Simulation summary

We ran r2SCAN on hexagonal LaSc₃O₆ (lanthanum scandium oxide) in P6₃/mmc and found that its formation energy per atom is -3.55 eV atom⁻¹. When hexagonal GST-225 is calculated with G₀W₀@HSE06 with spin-orbit coupling, the signed inversion gap at the G0W0 level (negative when bands are inverted) is 0.14 eV and the G0W0 class margin is 0.14 eV. Measurements on LaNbO4 (C2/c) find a band gap of 4.35 eV (monoclinic fergusonite, powder, UV-vis diffuse reflectance) and a density of 5.906 g/cm³ (monoclinic, powder, X-ray density, XRD unit cell). When fergusonite lanthanum niobate in C2/c is calculated with r²SCANh, the computed E_g^dir is 5.28 eV, the density is 5.89 g/cc and the energy relative to competing phases is -86 meV per atom. We ran r2SCAN on monoclinic Ag₃RhHfO₅ (silver rhodium hafnium oxide) in C2/m (no spin) and found that its density is 8.00 g/cc and its E_coh per atom is 4.87 eV atom⁻¹. We ran r²SCAN+rVV10 on NbTeF2 in P21/m and found that its formation energy per atom is -2.22 eV atom⁻¹. We ran r²SCAN+rVV10 on tetragonal ordered Ge₀.₄Si₀.₆Se in P-4m2 and found that its formation energy per atom is -0.29 eV atom⁻¹. When Zn3Te2Se in Cc is calculated with the RPA on formation and cohesion (on r²SCAN's orbitals), the cohesive energy in the random-phase approximation is 2.38 eV atom⁻¹ and the RPA formation energy is -0.69 eV atom⁻¹. When orthorhombic Ba₃Sc₂P₄ (barium scandium phosphide) in Pnnm is calculated with r2SCAN, the density is 3.64 g/cc, the energy relative to competing phases is 86 meV per atom and the E_coh per atom is 4.45 eV atom⁻¹. When orthorhombic Ti₆MnGe (titanium manganese germanide) in Pmna is calculated with r2SCAN, the maximum local moment m_max is 3.22 μB, the magnetic polarization J is 0.00 T, the abs((N_↑ − N_↓)/(N_↑ + N_↓)) at E_F is 0.00 % and the energetic preference for ferromagnetism over the lowest-lying alternative ordering is -8 meV per magnetic atom. When hexagonal La₃Cu₂In₃ intermetallic in P-62m is calculated with r2SCAN, the V/N is 26.2 A^3/atom. When tetragonal CaMnBeP₂ (calcium manganese beryllium phosphide) in P4/nmm is calculated with HSE06, the computed E_g^dir is 1.23 eV. When C20H2O10N20Se18 in P-1 is calculated with r²SCAN+D4, the compression modulus is 12 GPa. When orthorhombic BiMnRhSe₄ (bismuth manganese rhodium selenide) in Pnma is calculated with r²SCAN+rVV10, the maximum local moment m_max is 4.30 μB, the magnetic polarization J is 0.00 T and the energetic preference for ferromagnetism over the lowest-lying alternative ordering is -29 meV per magnetic atom. We ran r²SCAN+rVV10 on Ca2SnI3 in P-3m1 and found that its net magnetization is 0.00 μB per atom. When orthorhombic Ca₃IrO₅ (calcium iridium oxide) in Pmma is calculated with r2SCAN, the energetic preference for ferromagnetism over the lowest-lying alternative ordering is -6 meV per magnetic atom. We ran r²SCAN+rVV10 on monoclinic Gd₂SnO₅ (gadolinium tin oxide) in C2/m and found that its formation energy per atom is -3.13 eV atom⁻¹.